Calculated properties

- LuBO₃ (space group Cm, monoclinic): r²SCAN cell volume per atom 10.3 Å³ per atom; vs expt.: LuBO3 (R-3c): volume = 11.31 Å³/atom (diffraction)
- CaZrIr₄Si₄ (space group P4/mmm, tetragonal): r²SCAN density ρ 10.50 g/cc, energy relative to the most stable decomposition products 3 meV per atom, N(EF) 0.21 per eV per atom